Computed values

Ca3NSb (Pm-3m) was studied in PBE, where its cell volume per atom equals 23.1 A^3/atom. Experiment gives it a volume of 22.87 Å³/atom (diffraction).
The (111) surface plane of Co3Mo (Pm-3m) (film thickness 6.1 Å) was studied in r2SCAN (remark: doubtful: it includes the strain energy of another functional's geometry), where its specific surface energy equals 2.62 J/m2.
Germanium replacing phosphorus in B3N2P (P3m1) (1-in-4 replacement) was studied in PBEsol, where its average DOS within approximately ±0.4 eV of the Fermi level equals 0.088 states/eV per atom.
AsGa4InP4 (I-4) was studied in PET-OMat-S+D3(BJ) (machine-learned potential), where its elastic stiffness coefficient c44 equals 56.05 GPa, its frequency of the highest optical mode at Γ in the computed cell equals 376.7 1/cm, its E_mix (ref. InGa4As5 and InGa4P5, both I-4) equals 1.239 meV/atom, its isotropic Poisson ratio (VRH) equals 0.263, its Vickers hardness (empirical model) equals 6.387 GPa and its polycrystalline longitudinal sound velocity equals 5.382 km s⁻¹.
The (111) surface of Al (Fm-3m) (14.0 Å film) was studied in PBE, where its avg. NN distance rNN equals 2.853 angstrom, its separation of the film's two opposite outermost atomic planes equals 11.73 angstrom and its shortest interatomic distance equals 2.853 angstrom.
Antimony replacing germanium (next to 4 Ge) in Ge3Si (R3m) (1-in-48 replacement) was studied in PBE (remark: doubtful), where its substitution energy equals 0.60 eV.
Within AM05, Al2O6ScY (R32) is found to have a cell volume per atom of 9.8 A^3/atom.
A sheet of CdCl2 (R-3m) (3 layers) was studied in r²SCAN+D3(BJ) (remark: doubtful), where its harmonic mean of the directional hole effective masses equals 4.504 m_e.
Within r2SCAN, the (11-20) surface of ScAlO3 (R-3) (10.0 Å film) is found to have a conduction band minimum below the vacuum level of 2.54 eV.
Within r2SCAN, Al3Zn (P6_3/mmc) is found to have an average DOS within approximately ±0.4 eV of the Fermi level of 0.372 states/eV per atom.
Within r²SCAN+D3(BJ), the (110) surface of Mg2Si (Fm-3m) (4.5 Å film) (remark: doubtful: it includes the strain energy of another functional's geometry) is found to have a specific surface energy of 0.96 J/m2.
The (110) surface plane of Mo2NbTa (Fm-3m) (film thickness 9.0 Å) was studied in PBE, where its specific surface energy equals 2.61 J/m2.
Hf2Si8TaTi (Pm) was studied in LDA, where its average DOS within approximately ±0.4 eV of the Fermi level equals 0.343 states/eV per atom.
The (100) surface plane of CrNNb (P4/nmm) (film thickness 4.5 Å) was studied in PBE (remark: doubtful), where its specific surface energy equals 3.03 J/m2.
Within PET-OMat-S (machine-learned potential), sulfur replacing chlorine in CdClHO (P6_3mc) (1-in-8 replacement) is found to have a substitution energy of 2.56 eV.
Within PBEsol, Cu2SeBr (R3m) is found to have an enthalpy of formation of -0.24 eV/atom.
Within LDA, BiS3Sb (Cm) (remark: doubtful: it includes the strain energy of another functional's geometry) is found to have an E_mix (ref. Sb2S3 and Bi2S3, both C2/m) of 3.536 meV/atom.
Copper replacing nickel (next to 4 Pt and 6 Si) in Ge3Ni4Pt4Si5 (Pm) (1-in-8 replacement) was studied in r2SCAN, where its average DOS within approximately ±0.4 eV of the Fermi level equals 0.277 states/eV per atom.
The (110) surface plane of 3C-carborundum (F-43m) (H-terminated 4.6 Å slab) was studied in HSE06@PBE, where its IP equals 5.86 eV.
Within PBEsol, antimony replacing silicon (site 2 of 3) in a sheet of HSi3 (1-in-24 replacement) is found to have an a-axis lattice constant of 3.883 angstrom, a vertical height h between the lowest and highest atoms of 10.06 angstrom, a doped-site bond distance d_avg, averaged over the 4 nearest neighbours of 2.555 angstrom and a relative variation of the area per atom of 2.204 %.
Within optB88-vdW, MgCd2Ag3 (P-3m1) is found to have an average DOS within approximately ±0.4 eV of the Fermi level of 0.263 states/eV per atom.
The (10-10) surface of TiS (P63/mmc) (11.0 Å film) was studied in PBEsol, where its average DOS within approximately ±0.2 eV of the Fermi level equals 0.805 states/eV per atom.
Within LDA, Cd3S4TeZn2 (Cm) is found to have an a-axis lattice constant of 6.981 angstrom, a lattice parameter b of 4.030 angstrom and a lattice parameter c of 16.65 angstrom.
Cl8MnNa6 (Fm-3m) was studied in HSEsol, where its calculated largest energy gap near the Fermi level equals 5.129 eV, its calculated HOMO-LUMO gap equals 5.129 eV and its largest on-site spin moment equals 4.565 μB.
Within WC, SnGeSi4O12 (C2) is found to have a cell volume per atom of 12.8 A^3/atom.
Within HSE06@PBE, the (11-20) surface plane of AlInSb2 (R3m) (film thickness 4.5 Å) is found to have a calculated direct gap Eg,dir of 1.895 eV.
A neutral vacancy on the tantalum sublattice in Si2TaTi (Cmmm) (32-atom simulation cell) was studied in PBE, where its average DOS within approximately ±0.4 eV of the Fermi level equals 0.593 states/eV per atom.
Within r2SCAN, a neutral vacancy on the aluminum sublattice (site 1 of 3) in AlAs2Ga (Cm) (36-atom simulation cell) is found to have an average displacement of first-nearest-neighbor atoms away from the defect site of -0.106 angstrom and a maximum change in position of a host atom of 0.125 angstrom.
La2MnSb4 (P-4m2) was studied in r2SCAN, where its a-axis lattice constant equals 4.456 angstrom and its lattice parameter c equals 10.39 angstrom.
Within PBE, LiS3Se2Y3 (P-62m) (remark: doubtful) is found to have a harmonic mean of the directional hole effective masses of 0.941 m_e.
The (110) surface of MnAl (P4/mmm) (3.9 Å film) was studied in PBEsol, where its largest on-site spin moment equals 2.501 μB.
Within r2SCAN, P substituting for As in ZrCuSiAs (P4/nmm) (1 in 8) is found to have an average DOS within approximately ±0.4 eV of the Fermi level of 0.166 states/eV per atom.